Ga3AlAs3Sb (P3m1) was studied in PBE+D3(BJ), where its theoretical energy band gap equals 0.00 eV.
CrTi3ZrN5 (I4mm) (biaxially strained by -0.8% in the (001) plane) was studied in DFT-HSE06, where its highest spin moment of any atom equals 2.360 μB.
In experiments on unstrained Tl3AsSe3 (R3m), the volume is 28.50 Å³/atom (diffraction). Tl3AsSe3 (R3m) (biaxially strained by +1% in the (10-10) plane) was studied in DFT-PBE, where its atomic volume equals 31.7 A^3/atom.
Within DFT-PBE, HfZrCN (R3m) (biaxially strained by -1.6% in the (0001) plane) is found to have a theoretical energy band gap of 0.00 eV.
Within PBE+D3(BJ), WMo2TiSe8 (P-6m2) is found to have an atomic volume of 20.0 A^3/atom.
Within DFT-PBE, Al2PAs (R3m) is found to have a ΔEf of -0.55 eV atom⁻¹.
Within MACE-MPA-0 (machine-learned potential), LaCeH6 (R-3m) (+1.5% biaxial strain in the (11-20) plane) is found to have a strain energy of 2.618 meV/atom and an average in-plane stress (tensile positive) of 2.634 GPa.
BaCaW2O8 (I-4) was studied in DFT-PBEsol, where its lattice parameter a equals 5.445 Å, its c lattice constant equals 11.91 Å, its volumetric mass density equals 6.330 g/cc, its nearest-neighbor distance averaged over all atoms equals 1.918 Å and its maximum distance from W to its first-shell neighbors equals 1.789 Å.
Within rev-vdW-DF2, MnCl2 (C2/m) (biaxially strained by +1.2% in the (001) plane) is found to have an atomic volume of 22.6 A^3/atom.
Within PBE+U, GdEuReC2 (Pnma) is found to have a highest spin moment of any atom of 6.950 μB.
Within DFT-PBE, berlinite AlPO4 (P3221) (at 15 GPa) is found to have a theoretical direct band gap of 6.302 eV.
Within Stillinger-Weber (force field), HgZnSe2 (R3m) (biaxially strained by +1% in the (0001) plane) is found to have an atomic volume of 25.5 A^3/atom.
Within PBE0@PBE, γ-Ge3N4 (pressurized to 6 GPa) is found to have a theoretical energy band gap of 4.17 eV.
BiSb3Se2Te4 (R3m) was studied in DFT (LDA), where its ΔEf equals -0.16 eV atom⁻¹.
vacancy-ordered double perovskite Cs2SnCl6 (biaxially strained by -1.2% in the (001) plane) was studied in DFT-PBEsol, where its strain energy equals 0.511 meV/atom and its average in-plane stress (tensile positive) equals -0.230 GPa.
Mg4Zr2SnSiN8 (P1) was studied in HSE06@PBE, where its theoretical energy band gap equals 3.50 eV.